Calculated properties

Calculations on CdHg2SeTe2 in Cmc2_1 with HSE06 yield a computed direct band gap of 0.455 eV.
With r2SCAN, we obtain for the (110) surface of Ca2Ni3O8 in C2/m (5.0 Å film) a computed direct band gap of 0.423 eV.
Calculations on a (010)-oriented surface of Ag2GeTe3 in Cmc2_1 (film 3.8 angstroms in thickness) with PBEsol yield a computed direct band gap of 1.038 eV.
With TASK, we obtain for a (010)-oriented surface of orthorhombic AgInSe2 (film 8.5 angstroms in thickness) a computed direct band gap of 1.902 eV. In experiments on bulk AgInSe2 (chalcopyrite, I-42d), the band gap is 1.24 eV (direct).
Calculations on a (010)-oriented surface of RbGeF2Cl in P2_1/m (film 15.0 angstroms in thickness) with optB88-vdW yield a computed direct band gap of 3.682 eV.
With HISS+SOC, we obtain for In2SeS in Pmn2_1 a computed direct band gap of 2.615 eV.
With HSE06+D3, we obtain for a nanosheet of HgPF6Br in P1 (1-layer slab) a computed direct band gap of 3.852 eV.
Calculations on a sheet of WMoS2Se2 in C2/m (3 layers) with HSE06+D3 yield a computed direct band gap of 2.120 eV. In the lab, WMoS2Se2 (alloy, P63/mmc) shows an optical gap of 1.74 eV (nanostructure, UV-Vis absorbance).
Calculations on a (100)-oriented surface of LaVO4 in P4/nbm (film 5.7 angstroms in thickness) with PBEsol yield a computed direct band gap of 3.217 eV.
Calculations on a (11-20)-oriented film of RbNaTlBi (about 11 Å thick, orientation given in the ordered crystal's axes, with potassium in place of the outermost sodium) with r2SCAN yield a computed direct band gap of 0.911 eV.
With r2SCAN+D4, we obtain for a sheet of Ca2SCl2 in R-3m (1 layer) a computed direct band gap of 4.725 eV.
With HSE06, we obtain for a (001)-oriented film of Sr2NF (around 13 angstroms thick, outermost fluorine swapped out for hydrogen) a computed direct band gap of 1.945 eV.
With HISS, we obtain for the (010) surface of Ag2SnTe3 in Fdd2 (20.3 Å film) a computed direct band gap of 0.951 eV.
With r2SCAN+D3(BJ)-ATM, we obtain for K2CdGeSe4 in I-42m a computed direct band gap of 2.224 eV.
Calculations on a (11-20)-oriented surface of ScInS2 in P6_3/mmc (film 5.5 angstroms in thickness) with HSE06 yield a computed direct band gap of 1.953 eV.
Calculations on a sheet of UO2F2 in R-3m (3 layers) with rVV10+SOC yield a computed direct band gap of 1.722 eV.